{"formula": "CuZn32Te32", "sg": "R3m", "xc": "r2SCAN", "remark": "the magnetic order is undecided", "maximum local magnetic moment [μ_B]": 0.12, "μ_0M [T]": 0.01, "absolute spin polarisation at the Fermi level [%]": 51}
{"formula": "V2NiPt5", "sg": "P4/mmm", "xc": "r2SCAN", "maximum local magnetic moment [μ_B]": 1.90, "μ_0M [T]": 0.24, "absolute spin polarisation at the Fermi level [%]": 85, "ferromagnetic stabilization energy relative to the lowest competing magnetic order [meV per magnetic atom]": 29}
{"formula": "Fe2Si2O7", "sg": "C2/m", "xc": "r2SCAN+U", "maximum local magnetic moment [μ_B]": 4.01, "μ_0M [T]": 0.00, "ferromagnetic stabilization energy relative to the lowest competing magnetic order [meV per magnetic atom]": -38}
{"formula": "Ga4TiIr5O20", "sg": "Cmmm", "xc": "r2SCAN", "maximum local magnetic moment [μ_B]": 0.68, "μ_0M [T]": 0.03, "absolute spin polarisation at the Fermi level [%]": 2}
{"formula": "MgFeTa4O12", "sg": "Cmmm", "xc": "r2SCAN", "maximum local magnetic moment [μ_B]": 3.43, "μ_0M [T]": 0.00, "ferromagnetic stabilization energy relative to the lowest competing magnetic order [meV per magnetic atom]": -7}
{"formula": "NiAs-type MnSe", "xc": "r2SCAN", "maximum local magnetic moment [μ_B]": 4.33, "μ_0M [T]": 0.00, "ferromagnetic stabilization energy relative to the lowest competing magnetic order [meV per magnetic atom]": -179}
{"formula": "Ni4Cu20Be22PbSn", "sg": "P4mm", "xc": "r2SCAN", "remark": "the magnetic order is undecided", "maximum local magnetic moment [μ_B]": 0.09, "μ_0M [T]": 0.00, "absolute spin polarisation at the Fermi level [%]": 0.00, "ferromagnetic stabilization energy relative to the lowest competing magnetic order [meV per magnetic atom]": 0.0}
{"formula": "FeSn(BO3)2", "sg": "R-3", "xc": "r2SCAN+U", "maximum local magnetic moment [μ_B]": 3.52, "μ_0M [T]": 0.00, "ferromagnetic stabilization energy relative to the lowest competing magnetic order [meV per magnetic atom]": -1}
{"formula": "ZnNiSi2O6", "sg": "C2/c", "xc": "r2SCAN+U", "maximum local magnetic moment [μ_B]": 1.72, "μ_0M [T]": 0.00, "ferromagnetic stabilization energy relative to the lowest competing magnetic order [meV per magnetic atom]": -1}
{"formula": "La8Mo8O35", "sg": "P-1", "xc": "r2SCAN+U", "maximum local magnetic moment [μ_B]": 0.40, "μ_0M [T]": 0.00, "ferromagnetic stabilization energy relative to the lowest competing magnetic order [meV per magnetic atom]": -55}
{"formula": "spinel CoCr2O4", "sg": "Fd-3m", "xc": "r2SCAN", "maximum local magnetic moment [μ_B]": 2.42, "μ_0M [T]": 0.49, "ferromagnetic stabilization energy relative to the lowest competing magnetic order [meV per magnetic atom]": -83, "lab value": "saturation moment per atom = 0.0257 μB (spinel, 4 K)"}
{"formula": "GdAg7NbV7O8F32", "sg": "P1", "xc": "r2SCAN", "remark": "the magnetic order is undecided", "maximum local magnetic moment [μ_B]": 6.85, "μ_0M [T]": 0.13, "absolute spin polarisation at the Fermi level [%]": 16, "ferromagnetic stabilization energy relative to the lowest competing magnetic order [meV per magnetic atom]": -0.1}
{"formula": "Ni11Mn2O13", "sg": "P-1", "xc": "r2SCAN+U", "maximum local magnetic moment [μ_B]": 4.17, "ferromagnetic stabilization energy relative to the lowest competing magnetic order [meV per magnetic atom]": -102}
{"formula": "GdPaO4", "sg": "R-3m", "xc": "r2SCAN", "maximum local magnetic moment [μ_B]": 6.89, "μ_0M [T]": 0.00, "ferromagnetic stabilization energy relative to the lowest competing magnetic order [meV per magnetic atom]": -1.1}
{"formula": "MnCu3As2", "sg": "P4mm", "xc": "r2SCAN", "remark": "the magnetic order is undecided", "maximum local magnetic moment [μ_B]": 3.97, "μ_0M [T]": 0.56, "absolute spin polarisation at the Fermi level [%]": 41, "ferromagnetic stabilization energy relative to the lowest competing magnetic order [meV per magnetic atom]": 1}
{"formula": "NaGdGe28Te6Se24", "sg": "Pm", "xc": "r2SCAN", "remark": "the magnetic order is undecided", "maximum local magnetic moment [μ_B]": 6.99, "μ_0M [T]": 0.05, "ferromagnetic stabilization energy relative to the lowest competing magnetic order [meV per magnetic atom]": 0.0}
{"formula": "PtAg2F", "sg": "R3m", "xc": "r2SCAN", "remark": "the magnetic order is undecided", "maximum local magnetic moment [μ_B]": 0.44, "μ_0M [T]": 0.06, "absolute spin polarisation at the Fermi level [%]": 49, "ferromagnetic stabilization energy relative to the lowest competing magnetic order [meV per magnetic atom]": 5}
{"formula": "ErMn2Si2", "sg": "I4/mmm", "xc": "r2SCAN", "remark": "4f moments left out", "maximum local magnetic moment [μ_B]": 2.35, "μ_0M [T]": 0.00, "absolute spin polarisation at the Fermi level [%]": 0.00, "ferromagnetic stabilization energy relative to the lowest competing magnetic order [meV per magnetic atom]": -31, "lab value": "ordered moment = 8.9 μB (for Er, 1.8 K, neutron powder diffraction)"}
{"formula": "Ge2MoO6", "sg": "C2/m", "xc": "r2SCAN+rVV10", "maximum local magnetic moment [μ_B]": 0.32, "μ_0M [T]": 0.00, "ferromagnetic stabilization energy relative to the lowest competing magnetic order [meV per magnetic atom]": -6}
{"formula": "Al2VO4", "sg": "P4_122", "xc": "r2SCAN+U", "maximum local magnetic moment [μ_B]": 2.13, "μ_0M [T]": 0.00, "ferromagnetic stabilization energy relative to the lowest competing magnetic order [meV per magnetic atom]": -238}
{"formula": "inverse spinel NiMn2O4", "sg": "P4_122", "xc": "r2SCAN+U", "maximum local magnetic moment [μ_B]": 3.94, "μ_0M [T]": 0.94, "ferromagnetic stabilization energy relative to the lowest competing magnetic order [meV per magnetic atom]": -40, "lab value": "NiMn2O4 (Fd-3m): saturation moment per atom = 0.0943 μB (cation distribution parameter y = 0.80)"}
{"formula": "TaCo", "sg": "Cmcm", "xc": "r2SCAN", "maximum local magnetic moment [μ_B]": 0.82, "μ_0M [T]": 0.00, "absolute spin polarisation at the Fermi level [%]": 0.00, "ferromagnetic stabilization energy relative to the lowest competing magnetic order [meV per magnetic atom]": -13}
{"formula": "Mg3Ni4ScTi8O24", "sg": "R-3", "xc": "r2SCAN", "maximum local magnetic moment [μ_B]": 1.57, "μ_0M [T]": 0.20, "absolute spin polarisation at the Fermi level [%]": 100, "ferromagnetic stabilization energy relative to the lowest competing magnetic order [meV per magnetic atom]": 6}
{"formula": "V13WS26", "sg": "P-3", "xc": "r2SCAN", "remark": "the magnetic order is undecided", "maximum local magnetic moment [μ_B]": 1.43, "μ_0M [T]": 0.29, "absolute spin polarisation at the Fermi level [%]": 89, "ferromagnetic stabilization energy relative to the lowest competing magnetic order [meV per magnetic atom]": 3}